Calculated properties

| Crystal | Symmetry | Case | Functional | Remark | Result | measured |
|---|---|---|---|---|---|---|
| Ca$_2$Zn$_3$Se$_3$TeS | No. 8 | - | PET-OMat-S (machine-learned potential) | - | softest optical mode frequency at q = 0 (negative if unstable) 41.51 cm^-1 | - |
| Ca$_2$C$_3$ | No. 58 | - | PBEsol | - | effective mass of electrons 0.70 m₀ | - |
| Cu$_2$HgTiSe$_2$Te$_2$ | No. 42 | - | PET-OMAD-S (machine-learned potential) | - | heat of formation -0.31 eV atom⁻¹ | - |
| LiYCl$_4$ | No. 12 | - | HSE06+D3 | without LO-TO splitting | highest optical phonon frequency at Γ 310 cm^-1 | - |
| Na$_2$Li$_2$Zn$_2$SeS$_3$ | No. 8 | - | r2SCAN | - | static relative permittivity 9.4 | - |
| CsScS2O8 | P-3m1 | - | r2SCAN | - | heat of formation -2.23 eV atom⁻¹ | CsScS2O8 (trigonal, anhydrous alum type, P321): formation enthalpy -2.238 eV/atom (298 K, solution calorimetry) |
| Si2CGe | Pmm2 | -2.25% uniaxial strain along [010] | optPBE-vdW | - | N(E) within ~0.2 eV of E$_F$ 0.070 states/eV per atom; σ$_{uniaxial}$ (tensile > 0) -4.304 GPa | - |
| SrCaPt$_2$Ge$_6$ | No. 38 | - | PBEsol | - | softest optical mode frequency at q = 0 (negative if unstable) 74.60 cm^-1 | - |
| CuAuAl$_2$S$_4$ | No. 82 | - | MACE-MPA-0+D3(BJ) (machine-learned potential) | - | highest phonon frequency at q = 0 for the cell used in the calculation 433.1 cm^-1 | - |
| Hf5Zn | P-62m | - | HSE06 | - | cell volume per atom 21.5 Å3/atom | - |
| ZrSnO$_4$ | No. 65 | - | MVS | - | calculated direct band gap 3.038 eV | - |
| Mn$_2$SnS$_4$ | No. 65 | shear strain of +1.5% between the [010] and [100] directions | r2SCAN | - | softest optical mode frequency at q = 0 (negative if unstable) 74.65 cm^-1 | - |
| Br3F | Cmc21 | at 4 GPa | HSE06+D3 | - | calculated direct band gap 2.889 eV | - |
| CdHgSe2 | I-42d | - | HISS | - | calculated direct band gap 0.979 eV | - |
| TiV$_3$CN$_3$ | No. 221 | - | SevenNet-l3i5 (machine-learned potential) | without LO-TO splitting | highest optical phonon frequency at Γ 572 cm^-1 | - |
| TiZrPbSe6 | R3 | - | rVV10 | - | cell volume per atom 26.1 Å3/atom | - |
| BeO | P63/m | at 6 GPa | r2SCAN | without LO-TO splitting | highest optical phonon frequency at Γ 1096 cm^-1 | BeO (bromellite, P63mc) at ambient pressure: highest zone-centre phonon 1097 cm⁻¹ (Raman) |
| HfZr2Cu | P4/mmm | +1.6% biaxial strain in the (001) plane | PBEsol | without LO-TO splitting | highest optical phonon frequency at Γ 181 cm^-1 | - |
| Na$_2$ZnOTe | No. 123 | - | vdW-DF2 | - | G$_{Hill}$ 20.66 GPa; Young's modulus (Voigt–Reuss–Hill average) 52.34 GPa; C$_{11}$ 59.14 GPa; C$_{12}$ 6.76 GPa; C$_{13}$ 38.88 GPa; C$_{33}$ 95.25 GPa | - |
| Au$_2$B$_2$STe$_2$Se | No. 5 | - | v2-sregTM | doubtful | harmonic mean of the directional hole effective masses 0.475 m₀ | - |
| MgSiO$_3$ | No. 72 | - | HSE12s | - | calculated band gap 6.46 eV | MgSiO3 (enstatite, Pbca): band gap 8.8 eV (300 K, normal-incidence specular reflectance) |
| Ga$_2$Te$_3$ | No. 44 | - | r2SCAN | - | calculated band gap 0.51 eV | Ga2Te3 (F-43m): band gap 1.1 eV (298 K) |
| RbGaTe$_2$ | No. 140 | - | r2SCANh | - | calculated band gap 1.71 eV | - |
| hexagonal Mg$_3$BN$_3$ | - | -3% biaxial strain parallel to (0001), zero out-of-plane strain | HSE06 | - | calculated direct band gap 2.897 eV; elastic strain energy 19.81 meV/atom; mean in-plane normal stress in the tension-positive convention -9.061 GPa | - |
| CaBi$_2$SnO$_6$ | No. 146 | - | MACE-MPA-0 (machine-learned potential) | - | heat of formation -1.88 eV atom⁻¹ | - |
| LaPdGe2Si | I4mm | - | r2SCAN | - | N(E) within ~0.2 eV of E$_F$ 0.243 states/eV per atom | - |
| AuC2N3 | Cmcm | -1.2% biaxial strain in the (001) plane | r2SCAN+rVV10 | - | cell volume per atom 13.2 Å3/atom | - |
| SrAuP | No. 187 | - | r2SCAN | - | softest optical mode frequency at q = 0 (negative if unstable) 96.92 cm^-1 | - |
| rutile GeO$_2$ | No. 136 | -2% strain applied along the [110] axis | LDA | - | static relative permittivity 12.9 | unstrained GeO2 (P42/mnm): static permittivity 14.5 (single crystal, in the basal plane, infrared reflectance) |
| Cu$_3$Al$_3$Se$_4$S$_2$ | No. 8 | - | HSE06 | - | calculated band gap 0.40 eV | - |
| In$_2$GaAl$_3$P$_6$ | No. 156 | - | r2SCAN | - | ρ 3.535 g/cm^3; avg. NN distance r$_{NN}$ 2.397 angstrom; a-axis lattice constant 3.958 angstrom; unit cell dimension c 19.60 angstrom; average of the 4 shortest interatomic distances from the P site 2.434 angstrom | - |
| MgCdZn$_2$Te$_4$ | No. 160 | - | PBEsol | - | effective mass of electrons 0.09 m₀ | - |